DFT results

Task: estimate the DFT (PBE) result for ordered Ba0.5Sr0.5HfO3 [Cmmm].
Answer: unit-cell parameter a 8.299 Å, lattice parameter b 8.345 Å, cell parameter along the c axis 4.192 Å, density 7.755 g/cc and mean nearest-neighbour (NN) spacing 2.231 Å

Q: What does HSE06@PBE give for Ga3InO6 [Cm] (at 7.5 GPa)?
A: The computed minimum vertical band gap is 3.713 eV.
Experimentally, In0.5Ga1.5O3 (alloy, monoclinic beta-Ga2O3 type (dominant), C2/m) has a band gap of 4.55 eV (film).

Q: What does DFT (PBEsol) give for MnCoNi6 [R-3m]?
A: The mean density of states in a window of roughly ±0.2 eV centred on E_F is 1.348 states/eV per atom and the highest spin magnetic moment among all atomic sites is 3.118 Bohr magnetons.

Task: estimate the DFT (PBEsol) result for BaCd2CSe [P3m1] (remark: doubtful: the gap is so narrow that the bands may be crossed or inverted).
Answer: computed minimum vertical band gap 0.040 eV

Task: estimate the CHGNet 0.3.0 (machine-learned potential) result for Ca2Pd2Ge [Fdd2] ((100) plane strained biaxially by +0.5%).
Answer: ΔE vs. the undeformed cell 0.159 meV per atom and average in-plane normal stress (+ tensile, − compressive) 0.227 GPa

Task: estimate the LAK result for Cd8Se3Te5 [Pm] (Pm order with 50% unlike pairs) (remark: doubtful: it includes the strain energy of another functional's geometry).
Answer: ΔE relative to the Pm ordered structure (46% unlike pairs) -5.007 meV per atom

Task: estimate the MACE-MPA-0 (machine-learned potential) result for ordered Hf0.5Ti0.5Si [Pmc21] (under uniaxial strain of -3% in the [010] direction, other dimensions fixed).
Answer: ΔE vs. the undeformed cell 15.04 meV per atom and uniaxial stress (tension positive) -10.32 GPa

Task: estimate the HSE06@PBE result for LiGaGe-type LiZnSb (external pressure of 3 GPa).
Answer: computed minimum vertical band gap 1.056 eV

Q: What does PET-OMat-S (machine-learned potential) give for HgAsSe2 [R-3m]?
A: The ΔH_f is -0.05 eV per atom.

Q: What does DFT (PBE) give for MnFePt6 [P4/mmm]?
A: The mean density of states in a window of roughly ±0.2 eV centred on E_F is 0.841 states/eV per atom, the spin polarization P close to the Fermi level is 0.42 % and the highest spin magnetic moment among all atomic sites is 3.823 Bohr magnetons.

Q: What does optB88-vdW give for PdCo2NiO4 [P2/m] ((100) plane strained biaxially by -1.5%)?
A: The computed VBM–CBM gap is 0.00 eV.

Task: estimate the r2SCAN meta-GGA result for ordered Ta0.25Nb0.75VO5 [Pm].
Answer: highest spin magnetic moment among all atomic sites 0.000 Bohr magnetons

Task: estimate the PBE+D3(BJ) result for W2V2S5Se3 [P3m1].
Answer: mean density of states in a window of roughly ±0.4 eV centred on E_F 0.277 states/eV per atom, spin polarization P close to the Fermi level -12.12 % and highest spin magnetic moment among all atomic sites 0.765 Bohr magnetons

Task: estimate the r2SCAN meta-GGA result for Zr2InC MAX phase ((0001) plane strained biaxially by +1.5%).
Answer: unit-cell parameter a 3.414 Å, cell parameter along the c axis 14.92 Å, density 6.819 g/cc, mean nearest-neighbour (NN) spacing 2.538 Å, minimum first-shell coordination distance d_min of Zr 2.322 Å and maximum first-shell Zr–neighbour separation r_max 2.322 Å
Experimentally, unstrained Zr2InC (MAX phase, P63/mmc) has a = 3.34, c = 14.91 Å. Experimentally, unstrained Zr2InC (P63/mmc) has a density of 7.1 g/cm³ (theoretical density from lattice parameters).

Task: estimate the PET-OMat-S (machine-learned potential) result for VW2CN2 [Amm2].
Answer: atomic volume 9.9 Å³/atom

Q: What does DFT (PBEsol) give for RhPtCuAl [F-43m] (external pressure of 3 GPa)?
A: The unit-cell parameter a is 6.013 Å, the density is 11.87 g/cc, the mean nearest-neighbour (NN) spacing is 2.604 Å, the minimum first-shell coordination distance d_min of Pt is 2.604 Å, the maximum first-shell Pt–neighbour separation r_max is 2.604 Å and the volume strain ε_V is -1.406 %.